Simulation summary

We ran hybrid DFT (HSE06) on bismuth disulfide [C2/m, no. 12] and found that its volume is 25 Å³/atom. We ran PET-MAD-S 1.6 (machine-learned potential) on YWO4 [I41/a, no. 88] (remark: without LO-TO splitting) and found that its ω_max(Γ) is 921 cm-1. As measured, unstrained BaTiO3 (Pm-3m) has a volume of 12.89 Å³/atom (diffraction). We ran DFT (r2SCAN) on cubic barium titanate (biaxial ε∥ = -1.6%, (001) plane) and found that its volume is 13 Å³/atom. When PuAl3 [Pm-3m, no. 221] is calculated with LDA (VWN) (remark: not the ground state), the Fermi velocity averaged over the Fermi surface is 1.460 10⁵ m/s. When Nb6WPd [I4/mmm, no. 139] is calculated with HISS, the c33 is 289.2 GPa, the c44 is 72.91 GPa, the Poisson's ratio (Voigt–Reuss–Hill average) is 0.347, the aggregate compressional wave velocity VP is 5.505 km/s, the isotropic aggregate VS is 2.664 km/s and the elastic Debye temperature θD is 345.7 K. When a nanosheet of magnesium chloride (-0.5% in-plane biaxial strain) is calculated with DFT (LDA), the directionally averaged hole effective mass (harmonic mean) is 0.827 m_0, the strain energy Es is 0.483 meV per atom and the avg. in-plane σ2D (tension > 0) is -0.275 N/m. When MnNi5 [P-62m, no. 189] is calculated with hybrid DFT (HSE06) (remark: doubtful; without LO-TO splitting), the ω_max(Γ) is 277 cm-1. When C14H14N4O6 [P-1] (at 4.5 GPa) is calculated with HSE06+D3(BJ), the CBM effective mass is 2.59 m_0. We ran vdW-DF-cx on a nanosheet of SnMgSSe (remark: doubtful) and found that its E_vac − E_VBM is 5.8 eV. We ran TM on C3H9ClSi [P21/m, no. 11] (at p = 8 GPa) and found that its directionally averaged hole effective mass (harmonic mean) is 1.335 m_0. We ran DFT (r2SCAN) on Co4Ga3Pb [R-3m, no. 166] and found that its heat of formation is 0.1 eV atom⁻¹. When Sc2MnCuGa4 [Amm2] is calculated with PBEsol+SOC, the DOS within ~0.2 eV of EF is 0.569 states/eV per atom, the largest local magnetic moment (spin contribution) is 2.419 μ_B and the magnitude of the largest atomic orbital magnetic moment is 0.027 μ_B.